Calculated properties

Q: What does DFT-r2SCAN give for SrAsP2 (C2/m)?
A: The dNN(P–P) is 2.23 Å, the As–P nearest-neighbor distance is 2.33 Å and the Sr–P nearest-neighbor distance is 3.06 Å.

Task: estimate the DFT-r2SCAN result for iron nickel silicide (Fe₂NiSi) (I4/mmm, #139).
Answer: net spin moment 1.28 μB per atom
In experiments on Fe2NiSi (inverse Heusler, Hg2CuTi type, F-43m), the saturation moment per atom is 1.025 μB (SQUID magnetometry).

Q: What does r²SCAN+rVV10 give for C12H14CuN4O4 (Fdd2)?
A: The me* (DOS) is 16 m_e, the conduction band effective density of states Nc at 300 K is 1.7e+21 per cm³, the energy of the next same-spin conduction band above the lowest conduction band is 1.84 eV, the hole effective mass mp* is 37 m_e, the hole DOS effective mass is 14 m_e and the Nv at 300 K is 1.3e+21 per cm³.

Q: What does r²SCAN+U give for yttrium nickel manganese oxide (Y₄NiMn₃O₁₂) (P1̄, #2)?
A: The μ_0M_s is 0.68 T.

Q: What does DFT-r2SCAN give for PrHg intermetallic (Pm3̄m, #221)?
A: The average Bader volume of Pr is 23.9 Å3 and the average Bader volume of Hg is 32.8 Å3.

Task: estimate the DFT-r2SCAN result for Mg₂PdCu intermetallic (P4/mmm, #123).
Answer: Mg–Cu nearest-neighbor distance 2.72 Å and Mg–Pd nearest-neighbor distance 2.72 Å

Q: What does DFT-r2SCAN give for V₅Cr intermetallic (Cmmm, #65)?
A: The ε1 at 633 nm is 3.9 and the absorptive part ε2 of the complex permittivity for 633 nm light is 22.

Q: What does r²SCAN+rVV10 give for La₆As₂P₃S (C2/m, #12)?
A: The imaginary dielectric function ε2 (interband only) at 3 eV is 7.0 and the imaginary dielectric function ε2 (interband only) at 5 eV is 7.7.

Task: estimate the DFT-r2SCAN result for Y5TeS4 (C2/m).
Answer: atomic volume 22.7 Å3/atom

Q: What does DFT-r2SCAN give for GdCo2SiC (Cmcm)?
A: The 5d orbital population per Gd atom (occupied states) is 2.3, the 4f orbital population per Gd atom (occupied states) is 7.1, the band center ε_4f − EF of occupied Gd states is -4.64 eV, the 3d orbital population per Co atom (occupied states) is 7.9, the band center ε_3d − EF of occupied Co states is -2.33 eV and the 3p orbital population per Si atom (occupied states) is 2.9.

Q: What does DFT-r2SCAN give for TiPt₃Al₂ intermetallic (P3̄m1, #164)?
A: The formation enthalpy is -0.99 eV per atom.

Task: estimate the DFT-r2SCAN result for ScZr₂Al intermetallic (P4/mmm, #123).
Answer: average Bader volume of Sc 13.1 Å3, average Bader volume of Zr 22.0 Å3 and average Bader volume of Al 26.9 Å3

Task: estimate the r²SCAN+rVV10 result for La₄SnTe₂S (Imma, #74).
Answer: imaginary dielectric function ε2 (interband only) at 3 eV 6.2 and imaginary dielectric function ε2 (interband only) at 5 eV 8.9

Task: estimate the DFT-r2SCAN result for Ba₃Au₄Al₂ intermetallic (C2/m, #12).
Answer: formation enthalpy -0.70 eV per atom

Q: What does r²SCAN+U give for sodium iron oxide (Na₄FeO₃) (Cc, #9)?
A: The antiferromagnetic transition temperature is 7.4 K, the mean-field transition temperature TMF is 37 K and the θCW is -18 K.

Q: What does r²SCAN+rVV10 give for C₆H₅F (P4₃2₁2, #96)?
A: The principal component of the electric field gradient at the fluorine site is 27.1 ×10²¹ V/m² and the η of the EFG at F is 0.18.

Q: What does r²SCAN+rVV10 give for C12H20Cl2CuN4O12 (P-1)?
A: The me* (DOS) is 16 m_e, the conduction band effective density of states Nc at 300 K is 1.6e+21 per cm³, the energy of the next same-spin conduction band above the lowest conduction band is 1.69 eV, the energy distance to the bottom of the conduction band of opposite spin is 1.66 eV, the hole DOS effective mass is 11 m_e and the Nv at 300 K is 9.5e+20 per cm³.

Q: What does r²SCAN+U give for cesium potassium plutonium oxide (Cs₂K₃PuO₆) (C2/m, #12)?
A: The magnitude of the spin contribution to the plutonium magnetic moment in the presence of SOC is 1.18 Bohr magnetons and the spin contribution to the total magnetic moment with SOC is 0.97 μB per formula unit.

Q: What does DFT-r2SCAN give for lanthanum vanadium germanide (LaVGe₃) (P6₃/mmc, #194)?
A: The mean atomic spin moment of vanadium including its induced spin density is 1.55 Bohr magnetons.

Task: estimate the DFT-r2SCAN result for lanthanum iron carbide (La₃FeC₃) (Cmcm, #63).
Answer: net spin moment 0.00 μB per atom

Task: estimate the DFT-r2SCAN result for CaAu₆Zn₄ intermetallic (P6̄m2, #187).
Answer: σ_abs/V for a small spherical nanoparticle in water at λ = 400–700 nm 23 μm²/μm³ and σ_abs/V for a small spherical nanoparticle in water at λ = 700–1350 nm 2.2 μm²/μm³

Task: estimate the DFT-r2SCAN result for copper titanium oxide (Cu₂Ti₃O₈) (C2/m, #12).
Answer: me* (DOS) 8.2 m_e, conduction band effective density of states Nc at 300 K 5.9e+20 per cm³, energy of the next same-spin conduction band above the lowest conduction band 1.20 eV, hole effective mass mp* 6.1 m_e, hole DOS effective mass 7.0 m_e and Nv at 300 K 4.6e+20 per cm³

Q: What does r²SCAN shifted to the HSE06 gap give for NiAsF (P2₁, #4)?
A: The principal refractive index at 589 nm (45° from a) is 3.37, the refractive index at 589 nm for light polarized along b is 5.95 and the principal index of refraction at λ = 589 nm with vibration direction 42° from c is 4.46.

Task: estimate the r²SCAN+U result for rubidium tungsten chloride (RbW₃Cl₉) (P3̄, #147).
Answer: formation enthalpy -1.09 eV per atom